When HoWO4Cl (C2/m) is calculated with r2SCAN meta-GGA, the avg. Bader vol. (Ho) is 13.1 Å³, the avg. Bader vol. (W) is 11.4 Å³, the avg. Bader vol. (O) is 15.9 Å³ and the avg. Bader vol. (Cl) is 30.5 Å³.
When Hf3Nb3Al2 (Pmmm) is calculated with r2SCAN meta-GGA, the Drude plasma energy ħΩ_p is 3.44 eV, the square root of the mean-square Fermi velocity is 2.95 ×10⁵ m/s, the interconnect figure of merit ρλ is 14.1 ×10⁻¹⁶ Ω m², the minimum plasma energy ħω_p is 2.92 eV, the Drude plasma energy (maximum over directions) is 3.99 eV and the resistivity scaling figure of merit ρλ for the best axis is 10.2 ×10⁻¹⁶ Ω m².
When BaCu2(AsO4)2 (P21/c) is calculated with r2SCAN meta-GGA, the maximum integrated spin magnetization within an atomic sphere is 0.69 μB and the stabilization energy of the best altermagnetic state over the best competing magnetic state is -5.9 meV per magnetic atom.
We ran r²SCAN+rVV10 on Au(SeO3)Cl (P-1) and found that its Pugh's ratio B/G is 2.41, its P-wave velocity V_P is 2.69 km/s, its speed of sound (transverse waves) is 1.39 km/s, its average speed of sound is 1.56 km/s, its Debye characteristic temperature is 179 K and its κ_min is 0.45 W/(m K).
We ran r2SCAN meta-GGA on Y2Rh4AlGe3 (P-4m2) and found that its imaginary part of the interband dielectric function at 0.5 eV is 65, its imaginary part of the interband dielectric function at 0.75 eV is 43, its imaginary part of the interband dielectric function at 1 eV is 35, its imaginary part of the interband dielectric function at 1.25 eV is 23, its imaginary part of the interband dielectric function at 1.5 eV is 19 and its imaginary part of the interband dielectric function at 2 eV is 14.
We ran r2SCAN meta-GGA on La4Ir3 (R-3m) and found that its absorptive part ε_2 of the interband dielectric function averaged from 800 to 2500 nm is 26.
We ran r2SCAN meta-GGA on Pt4Cu7Au (P-3m1) and found that its calculated energy gap is 0.0 eV.
We ran r2SCAN meta-GGA on Zr3NiAs2 (Pnma) and found that its resistivity–mean free path product along the worst axis is 59.1 ×10⁻¹⁶ Ω m².
We ran HSE06 hybrid DFT on NaAsF4 (P21/c) and found that its calculated minimum vertical gap between the valence and conduction bands is 6.74 eV and its calculated band gap with SOC is 6.66 eV.
We ran r2SCAN meta-GGA on EuCd2 (Imma) (remark: metallic, and in good metals electrons carry most of the heat) and found that its Pugh's ratio B/G is 2.94, its P-wave velocity V_P is 2.77 km/s, its speed of sound (transverse waves) is 1.34 km/s, its average speed of sound is 1.50 km/s, its Debye characteristic temperature is 149 K and its κ_min is 0.33 W/(m K).
We ran r2SCAN meta-GGA on MgPd12Au3 (P4/mmm) and found that its V/N is 15 Å³ per atom.
We ran r2SCAN meta-GGA on Y4NiSb (P21/m) and found that its 5p orbital population per Sb atom (occupied states) is 3.9 and its Sb 5p-band center vs. E_F (occupied states) is -3.01 eV.
When YAu11In (C2/m) is calculated with r2SCAN meta-GGA, the imaginary part of the interband dielectric function at 0.5 eV is 107, the imaginary part of the interband dielectric function at 0.75 eV is 71, the imaginary part of the interband dielectric function at 1 eV is 51, the imaginary part of the interband dielectric function at 1.25 eV is 34, the imaginary part of the interband dielectric function at 1.5 eV is 24 and the imaginary part of the interband dielectric function at 2 eV is 12.
When C10H16Cl2N4O3 (P-1) is calculated with r²SCAN+rVV10 shifted to the HSE06 gap, the index of refraction at 26° to the a-axis for a wavelength of 589 nm is 1.53, the index of refraction at 38° to the b-axis for a wavelength of 589 nm is 1.83 and the RI at 589 nm (52° from the c axis) is 2.23.
We ran HSE06 hybrid DFT on Bi2CoTiO6 (Pm) and found that its largest absolute integrated magnetization in any Co atomic sphere is 2.52 μB.
When YMnInSe3 (P21/m) is calculated with r²SCAN+rVV10, the formation energy from the elements is -1.3 eV/atom.
When Ga2GeSe4 (Cccm) is calculated with r²SCAN + spin-orbit coupling, the spin splitting ΔE_VB is 0.00 meV, the valence-band spin-splitting coefficient α is 0.00 eV Å, the conduction-band spin splitting Δ_c is 0.00 meV and the linear spin-splitting coefficient of the conduction band is 0.00 eV Å.
When Ta2Cr (I4/mmm) is calculated with r2SCAN meta-GGA, the saturation magnetic polarisation J_s is 0.10 T and the spin polarization of the density of states at the Fermi level is -36 %.
When Sr2PdPt4In3 (P-4m2) is calculated with r2SCAN meta-GGA, the bulk modulus B_0 is 96 GPa.
We ran r2SCAN meta-GGA on Sr2Cu4GeAs3 (P-4m2) and found that its 4s orbital population per As atom (occupied states) is 1.7, its As 4s-band center vs. E_F (occupied states) is -11.22 eV, its 4p orbital population per As atom (occupied states) is 4.3 and its As 4p-band center vs. E_F (occupied states) is -3.31 eV.
We ran r2SCAN meta-GGA on Ca4Ir7As6 (Im-3m) and found that its N(E_F) is 0.45 per eV per atom.
We ran r²SCAN+rVV10 on CsICl2 (R-3m) and found that its V/N is 34 Å³ per atom. Experiment gives it a volume of 35.27 Å³/atom (diffraction).
We ran r2SCAN meta-GGA on La2NiCu (Amm2) and found that its mean net atomic charge of La from Bader analysis is 1.14 e, its mean net atomic charge of Ni from Bader analysis is -1.20 e and its mean net atomic charge of Cu from Bader analysis is -1.07 e.
We ran r²SCAN+rVV10 on La6IrTe5 (C2/m) and found that its N(E_F) is 0.58 per eV per atom.